| Formula | Symmetry | Theory | Result | expt. |
|---|---|---|---|---|
| CrO₃ | No. 14 | r2SCAN meta-GGA | r2SCAN gap without the coupling 1.99 eV | CrO3 (Ama2): optical gap = 2.0 eV |
| UTaO₅ | No. 17 | r2SCAN+U | electron density of states mass 3.3 m_e; effective density of conduction states at 300 K 1.5e+20 per cm³; distance to the next conduction band of its spin 0.00 eV; hole mass 19 m_e; hole density of states mass 14 m_e; effective density of valence states at 300 K 1.3e+21 per cm³ | - |
| Mn₃Pd₃Pt₂ | No. 65 | r2SCAN meta-GGA | states at Fermi level with spin-orbit coupling 0.42 per eV per atom | - |
| ZnSc2S4 | Pnma | HSE06 hybrid DFT | theoretical least direct gap 2.69 eV; theoretical band gap with spin-orbit coupling 2.67 eV | ZnSc2S4 (Fd-3m): band gap = 2.07 eV (powder, diffuse reflectance); ZnSc2S4 (spinel, Fd-3m): optical gap = 2.1 eV (optical absorption) |
| SrZn₂ | No. 194 | r2SCAN meta-GGA | formation energy -0.20 eV/atom | - |
| K₂BaCdBiSb | No. 26 | r2SCAN+rVV10 shifted to the HSE06 gap | refractive index at 589 nm (along a) 4.20; refractive index at 589 nm (along b) 3.81; refractive index at 589 nm (along c) 3.69 | - |
| Fe2Pd3Pt | Cmmm | r2SCAN meta-GGA | mean Bader charge (Fe) 0.74 e; mean Bader charge (Pd) -0.31 e; mean Bader charge (Pt) -0.57 e | - |
| Sr₃Au₄Ge₄ | No. 71 | r2SCAN meta-GGA | absorption of a small sphere in water (400 to 700 nm) 27 μm²/μm³; absorption of a small sphere in water (700 to 1350 nm) 5.4 μm²/μm³ | - |
| Sr3Zn2In4 | C2/m | r2SCAN meta-GGA | elastic constant (C11) 68.9 GPa; elastic constant (C12) 22.2 GPa; elastic constant (C13) 20.4 GPa; elastic constant (C22) 98.0 GPa; elastic constant (C23) 19.8 GPa; elastic constant (C33) 69.9 GPa | - |
| Gd₃Y₁₃O₂₄ | No. 1 | r2SCAN meta-GGA | elastic constant (C44) 66.9 GPa; elastic constant (C55) 60.6 GPa; elastic constant (C66) 60.5 GPa; elastic constant (C14) 0.0 GPa; elastic constant (C15) 0.0 GPa; elastic constant (C16) 0.0 GPa | - |
| Sr2CmMoO6 | P21/c | r2SCAN+U | sizes of spin moments (with spin-orbit coupling, Cm) 6.09 μB; sizes of spin moments (with spin-orbit coupling, Mo) 0.53 μB | - |
| SrNiGe | No. 12 | r2SCAN meta-GGA | nearest neighbours (Ni–Ge) 2.29 Å; nearest neighbours (Sr–Ni) 2.96 Å | - |